First-principles data

## CuZnHgBTe₄ (I4̄)
MACE-MPA-0 (machine-learned potential) results
incompressibility: 46 GPa

## wurtzite magnesium telluride
PBEsol results
incompressibility: 36 GPa

## BaZrV₂O₈ (barium zirconium vanadium oxide) (P3̄m1)
PBEsol results
incompressibility: 70 GPa

## TiNbRh4Al2 (Pmm2)
SevenNet-l3i5 (machine-learned potential) results
incompressibility: 166 GPa

## Cs2KIrBr6 (Fm-3m)
AM05 results
incompressibility: 14 GPa

## InGa₂SbAs₂ (Cm)
PBEsol results
incompressibility: 58 GPa

## TiAlSb (titanium aluminum antimonide) (P4/nmm)
PBEsol results
incompressibility: 97 GPa

## Sc₃Te₂Se (P3̄m1)
PET-OMat-S (machine-learned potential) results
incompressibility: 66 GPa

## KSrSCl (R3m)
PET-OMat-S (machine-learned potential) results
incompressibility: 24 GPa

## Sr3CaSe8 (P2)
PBEsol results
incompressibility: 42 GPa

## Na₂CdTiO₄ (sodium cadmium titanium oxide) (I4̄)
SevenNet-l3i5+D3(BJ) (machine-learned potential) results
incompressibility: 67 GPa

## NbAu (Pmma)
PBEsol results
incompressibility: 203 GPa

## Mo₂B (dimolybdenum boride) (P3̄1m)
PBEsol results
incompressibility: 271 GPa
experimental value: Mo2B (I4/mcm): bulk modulus = 310 GPa (powder, XRD in a diamond anvil cell to 40 GPa)

## Mg2Cu6C (Fm-3m)
PBEsol results
incompressibility: 127 GPa

## AgGa4AlSe8 (P-42m)
SevenNet-l3i5 (machine-learned potential) results
incompressibility: 30 GPa

## MgBeGe₂As₃P (P1)
PBEsol results
incompressibility: 68 GPa

## CsLi₂Sb (cesium lithium antimonide) (R3̄m)
PBEsol+D3(BJ) results
incompressibility: 19 GPa

## LiInO₂ (lithium indium oxide) (R3̄m)
PBEsol+D3 results
incompressibility: 103 GPa

## CaP₂N₄ (Cc)
PBEsol results
incompressibility: 113 GPa

## V2Pd (P4/nmm)
PBEsol results
incompressibility: 201 GPa

## La₂AsS (P4/mmm)
HSE06 results
incompressibility: 78 GPa

## YTi₂AlC (yttrium titanium aluminum carbide) (P4/mmm)
LDA results
incompressibility: 132 GPa

## Co5NiAl2 (I4/mmm)
PET-OMat-S (machine-learned potential) results
incompressibility: 170 GPa

## TaPt (P4/mmm)
LDA results
incompressibility: 288 GPa

## LaEuPo₂ (P4/mmm)
r²SCAN results
incompressibility: 42 GPa

## cubic zinc telluride
AFQMC results
incompressibility: 51 GPa
experimental value: bulk modulus = 51 GPa

## Ti₂Ir intermetallic (I4/mmm)
PBEsol results
incompressibility: 197 GPa

## Sr₂K₂NiO₂Se₂ (I4/mmm)
PET-OMat-S (machine-learned potential) results
incompressibility: 48 GPa

## LiCdAlTe₃ (lithium cadmium aluminum telluride) (Cm)
GAM results
incompressibility: 25 GPa

## ZrTi2S2Se4 (C2)
r²SCAN+rVV10 results
incompressibility: 36 GPa

## InB3P2As2 (Amm2)
r²SCAN results
incompressibility: 106 GPa

## Ta₂TiNb₃ intermetallic (R3̄m)
PET-OMat-S (machine-learned potential) results
incompressibility: 167 GPa